Calculated properties

Calculations on the (100) surface of tetragonal BaPtGe$_3$ in I4mm (6.8 Å film) with PBEsol (remark: doubtful) yield a density of states N(E) averaged over approximately E$_F$ ± 0.2 eV of 0.487 states/eV per atom.

With r²SCAN+D3(BJ), we obtain for the (11$\bar{2}$0) surface of monoclinic In$_4$AlP$_4$Sb in Cm (4.2 Å film) an electron affinity (EA) of 3.57 eV.

Calculations on Ga substituting for Al (site 3 of 3) in tetragonal BaSc$_4$Al$_5$ in P4/mmm (1 in 20) with PBEsol yield a density of states N(E) averaged over approximately E$_F$ ± 0.4 eV of 0.607 states/eV per atom.

Calculations on orthorhombic Nb$_3$V$_2$Tl in Cmmm with HISS+SOC yield a density of states N(E) averaged over approximately E$_F$ ± 0.4 eV of 0.488 states/eV per atom and an enthalpy of mixing ΔH$_{mix}$ from the Cmmm end members V$_5$Tl and Nb$_5$Tl of -1.831 meV per atom.

Experiment gives Ge (P63/mmc) a = 3.986, c = 6.577 Å (nanostructure, synchrotron X-ray diffraction). Experiment gives Ge (cubic, Fd-3m) a density of 5.33 g/cm³ (298 K). Calculations on hexagonal-diamond germanium with r2SCAN yield a length of lattice vector a of 3.997 Å, a cell length c of 6.603 Å, a ρ of 5.282 g/cm³, an average distance from each atom to its closest neighbor of 2.452 Å and a mean bond length at the Ge site for 4-fold coordination of 2.457 Å.

Calculations on O substituting for F in cubic Fr$_2$NaTlF$_6$ in Fm$\bar{3}$m (16.7% O) with PBEsol yield a net magnetic moment of the simulation cell (spin only) of 1 μ_B and a highest spin magnetic moment among all atomic sites of 0.882 μ_B.

Calculations on trigonal KNaTeBr$_6$ in P312 with EV93 (remark: doubtful) yield a m$_e$* of 1.59 m_e.

With HSE06, we obtain for tetragonal Ag$_6$GeSO$_8$ in I4$_1$/amd (remark: doubtful) a calculated largest energy gap near the Fermi level of 0.800 eV.

With MS2, we obtain for neutral antisite La on the Ag sublattice (6-fold site) in trigonal LaAg$_3$Sb$_2$ in P$\bar{3}$m1 (36-atom cell) (remark: doubtful: the moment doesn't fit the electron count, so bands are partly filled on this k-mesh) a net magnetic moment of the simulation cell (spin only) of 1.004 μ_B and a highest spin magnetic moment among all atomic sites of 0.132 μ_B.

Calculations on Ga substituting for Si in monoclinic ZrFe$_{10}$Si$_2$ in C2/m (1 in 4) with r2SCAN yield a density of states N(E) averaged over approximately E$_F$ ± 0.4 eV of 0.550 states/eV per atom, a spin polarization ratio near the Fermi energy of -20.75 %, a net magnetic moment of the simulation cell (spin only) of 47.43 μ_B and a highest spin magnetic moment among all atomic sites of 2.889 μ_B.

Calculations on the (001) surface of Cu2HfS2Se in C2/m (19.9 Å film) with r²SCAN+rVV10 yield an electron affinity (EA) of 3.79 eV.

With PBEsol, we obtain for tetragonal MgSc$_2$Co in P4/mmm an E$_{form}$ of -0.23 eV per atom.

With r2SCAN, we obtain for the (010) surface of orthorhombic Sc$_5$AlN$_6$ in Cmmm (13.2 Å film) a VBM depth below vacuum of 3.43 eV.

With vdW-DF3-opt1, we obtain for Cd substituting for In in hexagonal Ti$_4$InN$_2$S in P$\bar{6}$m2 (1 in 4) (remark: doubtful: it includes the strain energy of another functional's geometry) a ΔE$_{sub}$ of 0.21 eV.

With r2SCAN, we obtain for tetragonal Sr$_3$Ag$_2$Fe$_2$O$_5$S$_2$ in I4/mmm (remark: not the ground state) a length of lattice vector a of 3.957 Å and a cell length c of 27.66 Å.

Calculations on the (100) surface of triclinic CsSnSe$_3$ in P$\bar{1}$ (11.8 Å film) with r2SCAN yield a VBM depth below vacuum of 5.30 eV.